First-principles data

| Formula | Symmetry | System | Method | Remark | Result | experiment |
|---|---|---|---|---|---|---|
| trigonal HgCd₄Se₅ | P3m1, no. 156 | (0001) biaxial strain, ε = +1.2% | r2SCAN meta-GGA | - | (0001) out-of-plane strain -1.089 % | - |
| Sr2AlBiO6 | Fm-3m | at 9 GPa | DFT (PBEsol) | doubtful | mh* (harmonic average over directions) 0.893 m₀ | - |
| monoclinic WTa₂CN₂ | Pm, no. 6 | +3.6% strain applied along the [001] axis | r²SCAN+rVV10 | - | density of states within about 0.2 eV of the Fermi energy 0.136 states/eV per atom | - |
| zinc-blende AlP | F-43m | -1.5% uniaxial strain along [110] | HSEsol | - | calculated minimum direct band gap 4.071 eV | unstrained AlP (F-43m): smallest direct gap 3.6 eV (298 K) |
| alpha-Ti | P6₃/mmc, no. 194 | (0001) biaxial strain, ε = +1% | DFT (PBEsol) | - | average volume per atom 16.9 Å^3/atom | unstrained Ti (P63/mmc): volume 17.66 Å³/atom (diffraction) |
| trigonal Al₂YGe₂ | P-3m1, no. 164 | - | DFT (PBE) | - | average volume per atom 21.1 Å^3/atom | volume 20.52 Å³/atom (diffraction) |
| monoclinic GeZrO₄ | P2₁/m, no. 11 | -2% strain applied along the [010] axis | DFT (PBE) | - | longest Zr–neighbour distance in the first coordination sphere 2.242 Å; mean transverse strain ε_trans 0.150 % | - |
| LiC12 | - | sheet | DFT-LDA | - | density of states within about 0.2 eV of the Fermi energy 0.169 states/eV per atom | - |
| AgAl | P-6m2 | +0.8% biaxial strain in the (0001) plane | SCAN | - | average volume per atom 16.3 Å^3/atom | unstrained AgAl (R-3m): volume 17.18 Å³/atom (diffraction) |
| cubic SmS | Fm-3m, no. 225 | +2% strain applied along the [110] axis | WC | - | net magnetization 2.93 μ_B/atom | - |
| orthorhombic Sn₃SiO₈ | Cmmm, no. 65 | - | HSE06 hybrid DFT | - | calculated energy band gap 2.66 eV | - |
| monoclinic CoAgP₂O₇ | P2₁, no. 4 | - | PBE+U | - | average volume per atom 13.2 Å^3/atom | - |
| monoclinic ZrHfO₄ | Pc, no. 7 | (001) biaxial strain, ε = -1.5% | DFT (PBE) | - | calculated minimum direct band gap 3.962 eV | - |
| orthorhombic SnCuNi₂ | Pmm2, no. 25 | - | MACE-MPA-0 (machine-learned potential) | - | ΔEf -0.12 eV atom⁻¹ | - |
| orthorhombic MoW₂Si₆ | C222, no. 21 | +1.5% strain applied along the [100] axis | HSE06 hybrid DFT | - | calculated energy band gap 0.31 eV | - |
| orthorhombic Ti₃HfO₈ | Cmmm, no. 65 | -1% strain applied along the [100] axis | GFN1-xTB (tight binding) | - | mh* (harmonic average over directions) 0.792 m₀; strain energy 0.841 meV atom⁻¹; tension-positive uniaxial stress -2.742 GPa | - |
| trigonal ZnMg₂O₃ | P-3m1, no. 164 | (0001) biaxial strain, ε = +1.2% | PBE0@PBE | - | calculated energy band gap 5.50 eV | - |
| orthorhombic FeCu₃Na₄F₁₂ | Amm2, no. 38 | - | r2SCAN meta-GGA | - | net magnetization 0.20 μ_B/atom | - |
| trigonal Cd₆S₅Se | P3m1, no. 156 | - | PET-MAD-S 1.6 (machine-learned potential) | - | ΔEf -0.81 eV atom⁻¹ | - |
| orthorhombic Zr₂HfSiO₈ | Amm2, no. 38 | - | DFT (PBEsol) | - | electron effective mass 0.78 m₀ | - |
| tetragonal Hf₂LaKO₆ | P4/mmm, no. 123 | - | DFT (PBE) | - | average volume per atom 14.0 Å^3/atom | - |
| cotunnite-type CaH₂ | - | - | PBEsol+D3(BJ) | - | electron effective mass 0.71 m₀ | - |
| CuAu-ordered InAlAs₂ | - | (001) biaxial strain, ε = +1.2% | DFT (PBEsol) | - | average volume per atom 25.7 Å^3/atom | - |
| trigonal Zn₄S₃Se | P3m1, no. 156 | pressure: 3 GPa | PET-OMat-S (machine-learned potential) | - | average volume per atom 20.2 Å^3/atom | - |